MACE-MPA-0 (machine-learned potential) predicts that Nb2C (P-3m1) (ε_biax = +1.5% in the (10-10) plane) has a mean atomic volume of 14.2 Å³/atom.

r2SCAN meta-GGA gives cubic antiperovskite Ca3SnO a mean atomic volume of 22.5 Å³/atom. As measured, Ca3SnO (Pm-3m) has a volume of 22.59 Å³/atom (diffraction).

EAM (force field) predicts that Ti3MoAl2 (Cmmm) (ε_biax = +3% in the (100) plane) has a mean atomic volume of 18.1 Å³/atom.

r2SCAN meta-GGA gives SbGaN2 (R-3m) a mean atomic volume of 12.4 Å³/atom.

CHGNet 0.3.0+D3(BJ) (machine-learned potential) gives C31H27NO (P1) a mean atomic volume of 8.7 Å³/atom. Experimentally, it has a volume of 9.54 Å³/atom (293 K, diffraction).

Stillinger-Weber (force field) gives Cd2SSe (P3m1) a mean atomic volume of 26.2 Å³/atom.

r2SCAN meta-GGA gives V6MnCo (Cmmm) (ε_biax = +0.75% in the (010) plane) a mean atomic volume of 12.4 Å³/atom.

r2SCAN meta-GGA gives Mg2AgAlS4 (I-4) a mean atomic volume of 21.9 Å³/atom.

BEEF-vdW predicts that Ba2CoNaN (P4/mmm) has a mean atomic volume of 26.0 Å³/atom.

SevenNet-l3i5 (machine-learned potential) predicts that Zr8Cu2AsP (P4/m) (at 10 gigapascals) has a mean atomic volume of 18.0 Å³/atom.

r2SCAN meta-GGA gives Nb3V (Cmcm) (uniaxial strain ε = -2% along [001]) a mean atomic volume of 16.8 Å³/atom.

r2SCAN meta-GGA gives Ce2CoRuSi2 (P-4m2) a mean atomic volume of 19.2 Å³/atom.

MACE-MPA-0 (machine-learned potential) gives NaSbSe2 (C2/c) a mean atomic volume of 27.9 Å³/atom.

HSE06+D3 gives C10H12O8 (P-1) (at 2 GPa) a mean atomic volume of 8.6 Å³/atom. In the lab, C10H12O8 (P-1) at ambient pressure shows a volume of 9.93 Å³/atom (295 K, diffraction).

PET-OMAD-S (machine-learned potential) gives MoRu4Al3 (P4/mmm) a mean atomic volume of 13.5 Å³/atom.

MACE-MPA-0+D3(BJ) (machine-learned potential) predicts that LiLuNiPb (F-43m) (ε_biax = +1% in the (001) plane) has a mean atomic volume of 16.8 Å³/atom.

GGA-PBEsol gives Pb3Si13 (R3m) a mean atomic volume of 23.1 Å³/atom.

PET-MAD-S 1.6 (machine-learned potential) gives MgCd4Zn2Te7 (Imm2) a mean atomic volume of 33.0 Å³/atom.

r2SCAN+D3(BJ) gives C11H20P2O3 (P1) (remark: doubtful: the cell isn't fully relaxed) a mean atomic volume of 9.6 Å³/atom.

SCAN+rVV10 gives Ba3CaAg4Se2Te2F4 (I4mm) (ε_biax = +2.4% in the (001) plane) a mean atomic volume of 22.5 Å³/atom.

r2SCAN meta-GGA predicts that LaTlS2 (Imma) has a mean atomic volume of 28.4 Å³/atom.

vdW-DF3-opt1 gives In4AgAl3 (P4/mmm) a mean atomic volume of 21.1 Å³/atom.

r2SCAN meta-GGA predicts that Pb3Hg5Se8 (P3m1) has a mean atomic volume of 33.0 Å³/atom.

DFT-LDA gives Ca8Rh (Fm-3m) a mean atomic volume of 34.7 Å³/atom.